Calculated properties

When GaSb is calculated with DFT (PBE), the empirically predicted hardness H_V is 4.298 GPa, the speed of sound (longitudinal, polycrystalline) is 3.974 km/s, the transverse elastic wave velocity in the polycrystal is 2.317 km/s and the θ_D from the mean sound velocity is 246.3 K. In the lab, GaSb (F-43m) shows a Knoop hardness of 4.4 GPa, a longitudinal speed of sound of 4.26 km/s (298 K), a transverse speed of sound of 2.52 km/s and a Debye temperature of 265.5 K (sphalerite, from elastic constants, from elastic moduli, at 0 K).
We ran PET-OMAD-S (machine-learned potential) on SC16 GaAs (space group Pa-3) and found that its empirically predicted hardness H_V is 5.737 GPa, its speed of sound (longitudinal, polycrystalline) is 4.388 km/s, its transverse elastic wave velocity in the polycrystal is 2.571 km/s and its θ_D from the mean sound velocity is 308.1 K. As measured, GaAs (F-43m) has a Knoop hardness of 7.5 GPa, a longitudinal speed of sound of 5.2 km/s (293 K), a transverse speed of sound of 3.35 km/s (300 K) and a Debye temperature of 360 K (300 K).
When InSb is calculated with r2SCAN meta-GGA, the empirically predicted hardness H_V is 3.408 GPa, the speed of sound (longitudinal, polycrystalline) is 3.636 km/s, the transverse elastic wave velocity in the polycrystal is 2.012 km/s and the θ_D from the mean sound velocity is 203.6 K. Experiment gives it a Knoop hardness of 223 kgf/mm² (zincblende, 300 K), a longitudinal speed of sound of 3.59 km/s (293 K), a transverse speed of sound of 1.91 km/s (293 K) and a Debye temperature of 202 K.
When alpha-Sn (space group Fd-3m) is calculated with PBE+D3(BJ), the empirically predicted hardness H_V is 3.283 GPa, the speed of sound (longitudinal, polycrystalline) is 3.474 km/s, the transverse elastic wave velocity in the polycrystal is 1.988 km/s and the θ_D from the mean sound velocity is 199.4 K. Measurements on Sn (Fd-3m) find a Debye temperature of 210 K (gray). Measurements on Sn (I41/amd) find a Vickers hardness of 0.049 GPa (typical value), a longitudinal speed of sound of 3320 m/s (298 K, rolled) and a transverse speed of sound of 1.67 km/s (polycrystal, 295 K).
When diamond-cubic Ge (space group Fd-3m) is calculated with GFN1-xTB (tight binding), the empirically predicted hardness H_V is 4.966 GPa, the speed of sound (longitudinal, polycrystalline) is 4.786 km/s, the transverse elastic wave velocity in the polycrystal is 2.578 km/s and the θ_D from the mean sound velocity is 295.5 K. Measurements on it find a microindentation hardness of 800 kgf/mm², or 7.85 GPa (single crystal), a longitudinal speed of sound of 5400 m/s, a transverse speed of sound of 3.207 km/s (cubic, 0 K) and a Debye temperature of 374 K (diamond, 300 K).
When ordered AlAs0.75P0.25 (space group P-43m) is calculated with PET-OMAD-S (machine-learned potential), the empirically predicted hardness H_V is 5.624 GPa, the speed of sound (longitudinal, polycrystalline) is 5.959 km/s, the transverse elastic wave velocity in the polycrystal is 3.313 km/s and the θ_D from the mean sound velocity is 390.6 K.
We ran MACE-MPA-0 (machine-learned potential) on GaP and found that its empirically predicted hardness H_V is 6.224 GPa, its speed of sound (longitudinal, polycrystalline) is 5.811 km/s, its transverse elastic wave velocity in the polycrystal is 3.209 km/s and its θ_D from the mean sound velocity is 386.6 K. As measured, it has a Knoop hardness of 8.24 GPa, a longitudinal speed of sound of 6.33 km/s, a transverse speed of sound of 3.75 km/s and a Debye temperature of 445 K (cubic, 300 K).
When Si is calculated with PET-OMAD-S (machine-learned potential), the empirically predicted hardness H_V is 7.661 GPa, the speed of sound (longitudinal, polycrystalline) is 8.177 km/s, the transverse elastic wave velocity in the polycrystal is 4.671 km/s and the θ_D from the mean sound velocity is 568.8 K. When it is measured, the microindentation hardness is 1150 kgf/mm², the longitudinal speed of sound is 8.43 km/s (approximate), the transverse speed of sound is 5.33 km/s and the Debye temperature is 625 K (diamond, mean value).
When zinc-blende AlP (space group F-43m) is calculated with MACE-MPA-0 (machine-learned potential), the empirically predicted hardness H_V is 6.701 GPa, the speed of sound (longitudinal, polycrystalline) is 8.164 km/s, the transverse elastic wave velocity in the polycrystal is 4.367 km/s and the θ_D from the mean sound velocity is 529.1 K. Measurements on AlP (F-43m) find a Knoop hardness of 500 kgf/mm² (zincblende, 300 K) and a Debye temperature of 687 K (300 K).
We ran r2SCAN meta-GGA on cubic InN and found that its empirically predicted hardness H_V is 8.332 GPa, its speed of sound (longitudinal, polycrystalline) is 5.580 km/s, its transverse elastic wave velocity in the polycrystal is 2.844 km/s and its θ_D from the mean sound velocity is 379.1 K. In the lab, InN (P63mc) shows a nanoindentation hardness of 8.8 GPa (295 K, nanoindentation on the basal faces). In the lab, InN (wurtzite, P63mc) shows a Debye temperature of 660 K (calorimetric, calorimetry).